First-principles data

When BeV2O6 (P2) is calculated with HSE06 hybrid DFT, the theoretical minimum direct energy gap is 4.31 eV, the density ρ is 2.51 g/cc and the formation energy ΔEcp relative to the most competing phases is -29 meV/atom.
We ran HSE06+D3 on FeCN3H6S2 (C2/c) and found that its theoretical minimum direct energy gap is 3.02 eV, its density ρ is 1.89 g/cc and its formation energy ΔEcp relative to the most competing phases is 6 meV/atom.
We ran HSE06 hybrid DFT on Cu3(PO4)2 (P21/c) and found that its theoretical minimum direct energy gap is 3.87 eV and its density ρ is 4.58 g/cc.
We ran HSEsol on Ba2SbI (R-3m) and found that its theoretical minimum direct energy gap is 1.54 eV, its theoretical energy gap including spin-orbit interaction is 1.30 eV, its density ρ is 4.88 g/cc and its formation energy ΔEcp relative to the most competing phases is -21 meV/atom.
When CuFeHf2O6 (P-31m) is calculated with r2SCAN+U, the theoretical minimum direct energy gap is 0.18 eV.
We ran HSE06 hybrid DFT on olivine magnesium orthosilicate and found that its theoretical minimum direct energy gap is 6.70 eV, its density ρ is 3.23 g/cc and its formation energy ΔEcp relative to the most competing phases is -31 meV/atom. In the lab, it shows a band gap of 8.7 eV (forsterite, 300 K, normal-incidence specular reflectance) and a density of 3.224 g/cm³ (forsterite, single crystal, 298 K).
We ran r2SCAN+rVV10 on Sc2Ge2Te5 (P21/m) and found that its theoretical minimum direct energy gap is 0.16 eV.
When Ta2VN5 (P-1) is calculated with r2SCAN meta-GGA, the theoretical minimum direct energy gap is 1.19 eV.
We ran r2SCANh on Be4Ga2Ge3SiN10 (P21) and found that its theoretical minimum direct energy gap is 4.70 eV and its density ρ is 4.97 g/cc.
We ran r2SCAN+rVV10 on MgBeTe2 (Pmc21) and found that its theoretical minimum direct energy gap is 2.76 eV.
We ran r2SCANh on SrCu2O2 (I41/amd) and found that its theoretical minimum direct energy gap is 2.91 eV, its density ρ is 5.63 g/cc and its formation energy ΔEcp relative to the most competing phases is 18 meV/atom. In experiments on SrCu2O2 (I41/amd), the band gap is 3.3 eV and the density is 5.51 g/cm³ (single crystal, direct density measurement).
When Cs7Co7O16 (P-43m) is calculated with r2SCAN+U, the theoretical minimum direct energy gap is 1.80 eV.
We ran r2SCAN meta-GGA on PbPd2TiO5 (Pmma) and found that its theoretical minimum direct energy gap is 0.82 eV.
When Ag2Hg2GeO5 (P21) is calculated with r2SCAN+rVV10, the theoretical minimum direct energy gap is 0.17 eV.
We ran HSE06 hybrid DFT on ZnPtS2 (P42/mmc) and found that its theoretical minimum direct energy gap is 2.60 eV.
When RuNb2O6 (Pbcn) is calculated with r2SCAN meta-GGA, the theoretical minimum direct energy gap is 0.85 eV.
We ran HSE06 hybrid DFT on Cs2FeH8 (I-42m) and found that its theoretical minimum direct energy gap is 4.38 eV.
We ran r2SCAN meta-GGA on Zr2SiO6 (P-1) and found that its theoretical minimum direct energy gap is 4.95 eV.
When potassium metavanadate (Pbcm) is calculated with HSE06 hybrid DFT, the theoretical minimum direct energy gap is 4.65 eV. As measured, it has a band gap of 3.1 eV (powder, 295 K, diffuse reflectance).
We ran HSE06 hybrid DFT on Th2ScP2ON (R3m) and found that its theoretical minimum direct energy gap is 1.81 eV.
When RuNb2O7 (P21) is calculated with r2SCAN+rVV10, the theoretical minimum direct energy gap is 0.49 eV.
We ran r2SCAN+rVV10 on Sr3Ca6SiSb2N2 (P-3m1) and found that its theoretical minimum direct energy gap is 0.63 eV.
When SrNiHf2O6 (C2/m) is calculated with r2SCAN+U, the theoretical minimum direct energy gap is 3.16 eV.
When Ba2Sm2ZnNiMnFeO10 (P-4m2) is calculated with r2SCANh (remark: 4f levels left out), the theoretical minimum direct energy gap is 2.55 eV.